Zn5CdGeO8 (space group Immm, #71) / rSCAN / mean atomic volume 10.8 Å³ per atom
LiIr2AuO6 (space group R3, #146) / PBEsol / mean atomic volume 10.7 Å³ per atom
C8H10N14O4 (space group P-1, #2), -2% biaxial strain in the (001) plane / rVV10 / mean atomic volume 9.4 Å³ per atom; vs measured: unstrained C8H10N14O4 (P-1): volume = 9.96 Å³/atom (150 K, diffraction)
Ga3AlN3P (space group Pm, #6) / PET-MAD-S 1.6 (machine-learned potential) / mean atomic volume 13.0 Å³ per atom
Gd2Rh3Al (space group R-3m), at 7.5 GPa / MACE-MPA-0 (machine-learned potential) / mean atomic volume 17.5 Å³ per atom
W2RuPt2Si4 (space group P3m1, #156) / r2SCAN / mean atomic volume 16.5 Å³ per atom
Pb3ZnSTe3 (space group R3m, #160) / PET-OMat-S (machine-learned potential) / mean atomic volume 37.9 Å³ per atom
MgPbSn2Te4 (space group Imma, #74), Imma order with 46% unlike pairs / GAM / mean atomic volume 34.9 Å³ per atom